Calculations on Al2PAs in P4/mmm with MACE-MPA-0 (machine-learned potential) yield a cell volume per atom of 17.2 Å³ per atom.

Calculations on WMo2BaSe3 in P2_1/m, no. 11 with DFT (PBEsol) yield a cell volume per atom of 21.8 Å³ per atom.

With DFT (PBEsol), we obtain for Mg2NF in Fd-3m, no. 227 a cell volume per atom of 11.0 Å³ per atom. Experiment gives Mg2NF (I41/amd) a volume of 11.00 Å³/atom (diffraction).

Calculations on FeMn3Y2Ge4 in C222, no. 21 with DFT (PBEsol) yield a cell volume per atom of 16.0 Å³ per atom.

With DFT (PBEsol), we obtain for Nb3Se in Pm-3n, no. 223 a cell volume per atom of 16.5 Å³ per atom.

With SevenNet-0+D3(BJ) (machine-learned potential), we obtain for Sr2GeO4 in P2_1/c, no. 14 a cell volume per atom of 15.0 Å³ per atom.

Calculations on Cd2HgS2Se in Imm2 with DFT (PBEsol) yield a cell volume per atom of 26.0 Å³ per atom.

With r2SCAN meta-GGA, we obtain for WPd7Pt in Imm2 a cell volume per atom of 15.0 Å³ per atom.

Calculations on HfZrSn6S16 in Cm with r2SCAN+D3(BJ) yield a cell volume per atom of 22.9 Å³ per atom.

Calculations on NiFeMn2 in Cm, no. 8 with r2SCAN meta-GGA yield a cell volume per atom of 10.2 Å³ per atom.

Calculations on AgAuAl2O4 in P-6m2 with r2SCAN meta-GGA yield a cell volume per atom of 11.1 Å³ per atom.

With MACE-MPA-0 (machine-learned potential), we obtain for bcc Cr a cell volume per atom of 11.8 Å³ per atom. As measured, it has a volume of 11.99 Å³/atom (diffraction).